Computed values

| Compound | Space group | Method | Remark | Single-crystal elastic constant C33 [GPa] | Single-crystal elastic constant C44 [GPa] | Single-crystal elastic constant C66 [GPa] | experiment |
|---|---|---|---|---|---|---|---|
| half-Heusler TiCoSb | F-43m | LAK | - | 278 | 77.8 | 77.8 | - |
| orthorhombic Fe7C3 | Pnma | HSE06+D3 | perhaps far from converged in the k-mesh | 336 | 37.7 | 81.1 | - |
| α-Zr | P63/mmc | revTPSS | - | 176 | 26.8 | 41.0 | C33 164.8 GPa (single crystal, ultrasonic), C44 32 GPa (hcp, single crystal, 298 K), C66 43.2 GPa (α, single crystal, 73 K) |
| wurtzite aluminium nitride | - | PBEsol | - | 352 | 111 | 121 | C33 389 GPa (wurtzite, 298 K), C44 118 GPa (hexagonal, single crystal, 298 K), C66 130 GPa |